Calculated properties

DFT-r2SCAN run on NaCuMnSe2 [No. 156] finished: magnetization M = 1.00 μB per atom
PBEsol+SOC run on HfNbMn2 [No. 123] finished: magnetization M = 0.12 μB per atom
DFT-HSE06 run on USTe [No. 129] finished: magnetization M = 0.67 μB per atom; vs expt.: USTe (Pnma): saturation moment per atom 0.5167 μB (magnetisation)
TASK run on MnCdSe2 [P-3m1], 1 + 1 superlattice finished: magnetization M = 1.25 μB per atom
DFT-r2SCAN run on Ni3Cu [No. 44] finished: magnetization M = 0.44 μB per atom
DFT-PBEsol run on PuGaSn [P6/mmm], 1 + 1 superlattice finished: magnetization M = 1.86 μB per atom
DFT-PBEsol run on Cs2MnCdBr6 [P-6m2], 2 + 2 superlattice (remark: not the ground state) finished: magnetization M = 0.50 μB per atom
DFT-r2SCAN run on Fe4MnCoPt4Ni2 [No. 99], 2 + 2 superlattice finished: magnetization M = 1.78 μB per atom